Tc4Os3Al (C2/m) by r²SCAN => average volume per atom 14.0 Å³ per atom
AgCo2InTe6 (Cm) by r2SCAN+rVV10 => average volume per atom 25.5 Å³ per atom
TaNb2Te5 (C2221) by r2SCAN+rVV10 => average volume per atom 26.0 Å³ per atom
Dy2PdGeO6 (P-4m2) by r²SCAN => average volume per atom 12.5 Å³ per atom
VN (vanadium nitride) (P6_3/mmc), spin-unpolarized by r²SCAN => average volume per atom 8.6 Å³ per atom; vs expt.: VN (Fm-3m): volume = 8.77 Å³/atom (diffraction)
VZnC (I4/mmm) by r²SCAN => average volume per atom 12.0 Å³ per atom
SrTeF6 (Pna21) by r²SCAN => average volume per atom 15.7 Å³ per atom
Ca3RuO5 (P2_1/c) by r²SCAN => average volume per atom 13.4 Å³ per atom
LuMg(NO3)5 (P1) by HSE => average volume per atom 15.9 Å³ per atom
Bi2CuCoO6 (C2/m) by r2SCAN+U+rVV10 => average volume per atom 13.2 Å³ per atom
Ni6Ir (I4/mmm) by r²SCAN => average volume per atom 11.2 Å³ per atom
ZnSc2GeO6 (P2_1/c) by r2SCAN+U => average volume per atom 11.0 Å³ per atom
VSCl (C2/m) by r2SCAN+rVV10 => average volume per atom 20.0 Å³ per atom
MoMnCo2 (P3m1) by r²SCAN => average volume per atom 12.5 Å³ per atom
TcAg2Zn (P4/nmm) by r²SCAN => average volume per atom 15.7 Å³ per atom
BaPd3Si5 (R3m) by r²SCAN => average volume per atom 19.3 Å³ per atom
SrHf2H6 (P4/nmm) by r²SCAN => average volume per atom 10.3 Å³ per atom
W2Au3P5 (Pmn2_1) by r2SCAN+rVV10 => average volume per atom 16.0 Å³ per atom
V7WO16 (Cm) by r2SCAN+U => average volume per atom 10.2 Å³ per atom
KCoSe2 (C2/c) by r2SCAN+rVV10 => average volume per atom 26.6 Å³ per atom
ZnHfRuO6 (Pna2_1) by r²SCAN => average volume per atom 12.7 Å³ per atom
RaBaGe (F-43m) by r²SCAN => average volume per atom 44.9 Å³ per atom
FeSc3O6 (P-6m2) by r2SCAN+U => average volume per atom 11.8 Å³ per atom
Ge2WO7 (P21/c) by r2SCAN+rVV10 => average volume per atom 10.4 Å³ per atom